{"formula": "ordered Ga₀.₅Al₀.₅N", "sg": "Pmc2₁", "xc": "GW (G0W0 from PBE)", "calculated electronic band gap [eV]": 4.36}
{"formula": "Li₃AsTe₄", "sg": "I4̄2m", "case": "on the lattice of Li3PTe4", "xc": "PW91", "calculated Eg (direct) [eV]": 0.677}
{"formula": "CoMn", "sg": "Pm-3m", "xc": "TPSS", "mean atomic volume [Å³/atom]": 11.3}
{"formula": "As₂P₅Br₃", "sg": "Cm", "case": "on the lattice of As2P5Cl3", "xc": "r2SCAN+rVV10", "calculated electronic band gap [eV]": 0.00}
{"formula": "CoPt₃Si₄", "sg": "Pm", "case": "+4.5% shear strain between [010] and [001]", "xc": "LDA", "calculated electronic band gap [eV]": 0.00}
{"formula": "ordered Na₀.₅K₀.₅HS", "sg": "Pccm", "xc": "PBE", "density [g/cm³]": 1.427, "average nearest-neighbor distance [angstrom]": 1.914, "unit-cell parameter a [angstrom]": 4.867, "unit-cell parameter b [angstrom]": 7.655, "length of lattice vector c [angstrom]": 8.006, "⟨d⟩ from the K site to its 8 NNs [angstrom]": 3.278}
{"formula": "ordered W₀.₅Mo₀.₅Se₀.₅Te₁.₅", "sg": "P3m1", "xc": "rev-vdW-DF2", "unit-cell parameter a [angstrom]": 3.478, "length of lattice vector c [angstrom]": 13.81, "density [g/cm³]": 8.512, "average nearest-neighbor distance [angstrom]": 2.675}
{"formula": "Pb3GeSSe2Te", "case": "sheet, +1.5% uniaxial strain along a shortest lattice vector", "xc": "PBE", "remark": "doubtful", "ionization energy [eV]": 4.55}
{"formula": "TaWS₄", "sg": "Cm", "case": "+1.2% uniaxial strain along [100]", "xc": "PBE+D3(BJ)", "remark": "doubtful: the average over energy may be far from the value at the Fermi level itself, and can even change the other way", "mean density of states in a window of roughly ±0.4 eV centred on EF [states/eV per atom]": 0.322}
{"formula": "Pt₃Cd₃Sn₂", "sg": "Pm", "xc": "PBEsol", "mean atomic volume [Å³/atom]": 19.1}
{"formula": "Rb₄Mg₃NiF₁₂", "sg": "Cmmm", "xc": "r2SCAN", "max. atomic spin moment ms [Bohr magnetons]": 1.780}
{"formula": "ordered Sn₀.₅Ge₀.₅Se₂", "sg": "I4̄", "case": "+0.75% biaxial strain in the (001) plane", "xc": "MS2", "calculated Eg (direct) [eV]": 1.926}
{"formula": "HgBe₃S₂Se₂", "sg": "Pmm2", "case": "+2% biaxial strain in the (010) plane", "xc": "r2SCAN+SOC", "calculated electronic band gap [eV]": 1.81}
{"formula": "ZnSiO3", "sg": "C2/m", "measured": "ZnSiO3 (ilmenite): bulk modulus 216 GPa (K' assumed 4, static compression XRD)", "xc": "MACE-MPA-0 (machine-learned potential)", "bulk modulus K [GPa]": 162}
{"formula": "ordered HfS₀.₅Se₁.₅", "sg": "P3m1", "xc": "rev-vdW-DF2", "bulk modulus K [GPa]": 37}
{"formula": "Ge₂Si₅C", "sg": "Pmm2", "xc": "PBEsol", "first-shell Si bond distance (max.) [angstrom]": 2.419}
{"formula": "VSn₂NbTe₈", "sg": "P2/m", "xc": "LAK", "mean density of states in a window of roughly ±0.4 eV centred on EF [states/eV per atom]": 0.448, "electron spin polarization in an energy window around EF [%]": 21.05, "max. atomic spin moment ms [Bohr magnetons]": 2.002}
{"formula": "ordered Sc₀.₂₅In₀.₂₅Al₀.₅N", "sg": "Pm", "xc": "PET-MAD-S 1.6 (machine-learned potential)", "mean atomic volume [Å³/atom]": 12.5}
{"formula": "NaLiSO", "sg": "P3m1", "xc": "PBE", "mean atomic volume [Å³/atom]": 17.1}
{"formula": "ordered In₀.₅Ga₀.₅N", "sg": "P4̄m2", "measured": "In0.5Ga0.5N (alloy, wurtzite, P63mc): band gap 1.75 eV (film, 295 K, optical absorption)", "xc": "vdW-DF-C09", "calculated electronic band gap [eV]": 0.21}
{"formula": "Al3V3N8", "sg": "P-6", "case": "-1.6% uniaxial strain along [1-100]", "xc": "MACE-MPA-0 (machine-learned potential)", "mean atomic volume [Å³/atom]": 12.8}
{"formula": "PbTiO4", "sg": "Cmmm", "case": "+1.2% biaxial strain in the (001) plane", "xc": "HSE06", "calculated electronic band gap [eV]": 2.33}
{"formula": "SrGeCO", "sg": "P3m1", "xc": "r2SCAN+rVV10", "formation enthalpy [eV atom⁻¹]": 0.12}
{"formula": "Si₂C₃", "sg": "R3m", "case": "at 3 GPa", "xc": "PBEsol", "mean density of states in a window of roughly ±0.2 eV centred on EF [states/eV per atom]": 0.072}